First-principles data

Cu3Au-type Pt3In was studied in DFT (LDA), where its volume per atom equals 15.6 Å3/atom. In experiments on Pt3In (Pm-3m), the volume is 15.86 Å³/atom (diffraction).
Within DFT-r2SCAN, Mg2ZrVN4 [P2/m] is found to have a volume per atom of 10.3 Å3/atom.
Zr2Pt2GaAl [P-6m2] was studied in DFT-PBEsol, where its volume per atom equals 16.8 Å3/atom.
TlAlPAs [Cm] was studied in DFT-PBEsol, where its volume per atom equals 24.7 Å3/atom.